Simulation summary

Calculations on Cu₂VTe₄ [P4̄2m, tetragonal] with rev-vdW-DF2 yield an atomic volume of 29 Å^3/atom. With r2SCAN50, we obtain for stannite-type Cu₂ZnGeS₄ a computed band gap Eg of 4.7 eV. Experimentally, it has a band gap of 2.25 eV (stannite, 300 K, direct). With DFT (PBEsol), we obtain for LiBaInSb₂ [I4̄m2, tetragonal] (remark: without LO-TO splitting) a highest phonon wavenumber at q = 0 (without LO–TO splitting) of 283 1/cm. With PET-MAD-S 1.6 (machine-learned potential), we obtain for Na2InLaIBr5 [P1] a formation energy per atom of -1.8 eV/atom. With DFT (r2SCAN), we obtain for Ga2Al4P3Sb3 [P3m1] a formation energy per atom of -0.3 eV/atom. With SCAN, we obtain for PtIr [Pmmn, orthorhombic] a N(E) within ~0.2 eV of EF of 0.949 states/eV per atom and an average vF of 4.599 10⁵ m/s. With WC, we obtain for CdY₂Ag [P4/mmm, tetragonal] (under biaxial strain of +2.4% in the (001) plane) a minimum optical phonon frequency ω_min at the Γ point (imaginary modes negative) of 75.43 1/cm. With r2SCAN+rVV10, we obtain for GaAl₃N₃Bi [P3m1, trigonal] a minimum optical phonon frequency ω_min at the Γ point (imaginary modes negative) of 32.09 1/cm. Calculations on HgF2 [Fm-3m] with HSE06+D3(BJ) yield a computed band gap Eg of 2.9 eV. Calculations on LaBiO₂Te [I4mm, tetragonal] (at the lattice parameters of LaYO₂Te) with DFT (r2SCAN) yield a minimum optical phonon frequency ω_min at the Γ point (imaginary modes negative) of 53.43 1/cm. With DSH, we obtain for HgZn₄SeTe₄ [Cm, monoclinic] ((001) in-plane biaxial strain of +1.5%, no out-of-plane cell relaxation) a computed Eg^dir of 1.537 eV. With hybrid DFT (HSE06), we obtain for AgAlSe₂ [P4₂/m, tetragonal] a computed band gap Eg of 3.4 eV. As measured, AgAlSe2 (I-42d) has a band gap of 2.55 eV.